Computed values

PBE+D3 gives neutral V_{Bi} (site 3 of 3) in tsumoite (BiTe) (36-atom supercell) a largest local magnetic moment (spin contribution) of 0.209 μB.
DFT-PBE predicts that a freestanding sheet of TiCrBr5Cl has a largest local magnetic moment (spin contribution) of 2.859 μB.
vdW-DF-C09 gives neutral V_{Na} (site 1 of 2) in Na2NiTiO4 (sodium nickel titanium oxide) in P2/m (32-atom supercell) (remark: doubtful: the cell's symmetry or starting geometry may have kept it from a lower structure) a largest local magnetic moment (spin contribution) of 1.455 μB.
DFT-PBE gives a (010) slab of marcasite-type CoTe2 (12.6 Å thick) (remark: doubtful) a largest local magnetic moment (spin contribution) of 0.002 μB.
DFT-PBE predicts that In substituting for Zn (next to 3 S and 1 Te) in Zn2STe in R3m (1 in 14) has a largest local magnetic moment (spin contribution) of 0.395 μB.
DFT-PBE predicts that IrMn intermetallic in P4/mmm (remark: doubtful) has a largest local magnetic moment (spin contribution) of 1.167 μB.
DFT-PBEsol predicts that a (001) slab of HfVO4 (hafnium vanadium oxide) in P2_1 (9.9 Å thick) has a largest local magnetic moment (spin contribution) of 0.862 μB.
DFT-PBEsol gives the (110) surface of Mn2CoNi in P4/mmm (4.0 Å film) a largest local magnetic moment (spin contribution) of 3.178 μB.
rev-vdW-DF2 predicts that α-TiCl3 in R-3 has a largest local magnetic moment (spin contribution) of 0.833 μB.
DFT-r2SCAN gives a (100) slab of O'3-NaNiO2 in C2/m (10.0 Å thick) a largest local magnetic moment (spin contribution) of 0.854 μB.
DFT-PBE predicts that neutral As_{i} in In2GaP2As in Imm2 (30-atom supercell) has a largest local magnetic moment (spin contribution) of 0.130 μB.
In the lab, CuCrO2 (R-3m) shows an ordered moment of 2.8 μB (for Cr, give or take 0.2, the largest moment of an elliptical helix, at 5 K, by neutron diffraction, on a single crystal). LAK gives CuCrO2 (copper chromium oxide) in C2/m a largest local magnetic moment (spin contribution) of 2.824 μB.
DFT-PBEsol predicts that neutral V_{Al} in ScAlN2 (scandium aluminum nitride) in P4/mmm (32-atom supercell) has a largest local magnetic moment (spin contribution) of 0.075 μB.
DFT-r2SCAN predicts that As_{O} (site 1 of 3) in Ba3Zr2O7 (barium zirconium oxide) in I4/mmm (1 in every 14 substituted) has a largest local magnetic moment (spin contribution) of 0.369 μB.
PBE+U predicts that MnFeS2O8 in C2/m has a largest local magnetic moment (spin contribution) of 4.571 μB.
DFT (LDA) predicts that neutral V_{Sc} (site 1 of 2) in ScInN2 (scandium indium nitride) in P-3m1 (36-atom supercell) has a largest local magnetic moment (spin contribution) of 0.167 μB.